Calculated properties

formula, space group, system, functional, remark, result, measured
monoclinic HfO₂, -, -, HSE06 hybrid DFT, -, theoretical band gap E_g 5.66 eV, band gap 5.8 eV (monoclinic)
TaW₅, Cmmm, -3.6% strain applied along the [001] axis, AM05, -, average DOS within approximately ±0.2 eV of the Fermi level 0.361 states/eV per atom, -
TiZrTa2Ge2, I4mm, -, PET-MAD-S 1.6 (machine-learned potential), -, elastic modulus C11 156.7 GPa; elastic modulus C12 161.0 GPa; elastic modulus C13 68.76 GPa; elastic modulus C33 287.2 GPa; elastic modulus C44 61.34 GPa, -
AlPOTe₃, P1, -, DFT-LDA, doubtful: it includes the strain energy of another functional's geometry, formation enthalpy -0.59 eV per atom, -
Ir₂ZnAl, I4/mmm, -, r2SCAN+SOC, -, average DOS within approximately ±0.4 eV of the Fermi level 0.320 states/eV per atom, -
rock-salt ScP, -, -, HSE06 hybrid DFT, -, formation enthalpy -1.71 eV per atom, "formation enthalpy -343 kJ/mol (298 K, Knudsen effusion at 1767-2209 K)"
half-Heusler TiIrAs, -, -, vdW-DF-C09, -, conduction-band effective mass 0.60 m0, -
HfZrCSb, P63mc, -, GGA-PBEsol, -, theoretical band gap E_g 0.00 eV, -
TiAuGa₂, P4/mmm, -, r2SCAN meta-GGA, without LO-TO splitting, highest phonon wavenumber at q = 0 (without LO–TO splitting) 250 1/cm, -
Sb₃GaN₂As₂, Amm2, -, PET-OMAD-S (machine-learned potential), without LO-TO splitting, highest phonon wavenumber at q = 0 (without LO–TO splitting) 480 1/cm, -
CaYIr2, P4/mmm, -, HSE06 hybrid DFT, -, formation enthalpy -0.51 eV per atom, -
VFe4AlPb2, R-3m, -, HSE06 hybrid DFT, -, theoretical band gap E_g 0.85 eV, -
WMoRu2, P4/mmm, -, GGA-PBEsol, -, Debye temperature from elastic wave velocities 421.0 K, -
ordered In₀.₂₅Ga₀.₇₅N, Pmm2, pressurized to 16 GPa, AM05, -, theoretical minimum direct band gap 1.372 eV, "In0.25Ga0.75N (alloy, wurtzite, P63mc): band gap 2.71 eV (film, spectroscopic ellipsometry)"
TiNbNi2Zn2, P-3m1, -1% uniaxial strain along [1-100], GGA-PBEsol, without LO-TO splitting, highest phonon wavenumber at q = 0 (without LO–TO splitting) 318 1/cm, -
Hf₂NbS₃Te₃, P3m1, -, r2SCAN+rVV10, -, average DOS within approximately ±0.2 eV of the Fermi level 0.465 states/eV per atom; Hill shear modulus 22.41 GPa; E_Hill 54.78 GPa; elastic modulus C11 102.2 GPa; elastic modulus C12 21.54 GPa; elastic modulus C13 10.48 GPa, -